DFT results

MS2 predicts that GeSiO4 [#65] has a calculated direct band gap of 3.494 eV.

DFT (PBEsol) gives InOF [#70] (applied [100]–[010] shear of +4.5%) a calculated direct band gap of 1.380 eV.

DFT (PBE) gives high tridymite (SiO2) a calculated direct band gap of 5.311 eV. Experimentally, SiO2 (P42/mnm) has an optical gap of 8.75 eV (single crystal, 290 K, optical absorption threshold).

PBE0@PBE gives h-BN ((0001) in-plane biaxial strain of +2.4%) a calculated direct band gap of 5.359 eV. Experimentally, BN (hexagonal (h-BN), P63/mmc) has a smallest direct gap of 6.45 eV (film, doped, 300 K, photocurrent excitation spectroscopy).

LDA+U gives Cu2O [Pn-3m] (+1.5% uniaxial strain along [001]) a calculated direct band gap of 0.794 eV. When unstrained Cu2O (Pn-3m) is measured, the band gap is 2.17 eV.

PBE+D3(BJ) gives Al4PSb3 [#115] (applied [001]–[110] shear of +4.5%) a calculated direct band gap of 0.681 eV.

DFT-LDA gives Pb2GeSiO8 [#143] a calculated direct band gap of 1.330 eV.

GLLB-SC predicts that ZrSi3O8 [Fmm2] (+3% biaxial strain in the (100) plane) has a calculated direct band gap of 8.287 eV.

HSEsol predicts that Mo2ScCsO8 [#164] (uniaxial [1-100] strain of -1%) has a calculated direct band gap of 5.079 eV.

hybrid DFT (HSE06) predicts that Ti2CaBaO6 [#121] has a calculated direct band gap of 3.541 eV.

HSE06@PBE gives Zn2CdS3 [#44] a calculated direct band gap of 2.563 eV.

DFT (r2SCAN) gives BaSrZrTiO6 [F-43m] (+1% biaxial strain in the (001) plane) a calculated direct band gap of 2.778 eV.

DFT (PBE) predicts that Ca5As3H [P63/mcm] has a calculated direct band gap of 0.569 eV.

HSE06@PBE predicts that CaLi2SiO4 [#121] has a calculated direct band gap of 7.733 eV.

GFN1-xTB (tight binding) predicts that GeSi9 [#119] has a calculated direct band gap of 0.462 eV.

HSE06@PBE predicts that MoW2O9 [#164] (uniaxial strain ∥ [0001]: +3%, transverse dimensions constant) has a calculated direct band gap of 2.092 eV.

DFT (PBE) gives cubic double perovskite GaSr2SbO6 a calculated direct band gap of 1.156 eV.

HSE06@PBE predicts that InAgS2 [#122] (at the lattice parameters of AgGaS2) has a calculated direct band gap of 1.571 eV. As measured, unstrained InAgS2 (chalcopyrite, I-42d) has a band gap of 1.87 eV (direct).

GLLB-SC predicts that Si2N2O [Cmc21] (at 10 GPa) has a calculated direct band gap of 8.619 eV.

hybrid DFT (HSE06) gives GaCu2ScO4 [#164] a calculated direct band gap of 3.654 eV.

DFT (PBE) predicts that Pb2TiSnO6 [Amm2] has a calculated direct band gap of 2.046 eV.

DFT-LDA predicts that B3PAsSb [#8] has a calculated direct band gap of 1.051 eV.

GW (G₀W₀@PBEsol) gives Li3N [P6/mmm] (+1% biaxial strain in the (0001) plane, other dimensions held) a calculated direct band gap of 2.037 eV.

r2SCAN+rVV10 predicts that ε-InSe [#187] has a calculated direct band gap of 0.784 eV. As measured, it has a band gap of 1.31 eV (4 K, near-band-edge photoluminescence peak).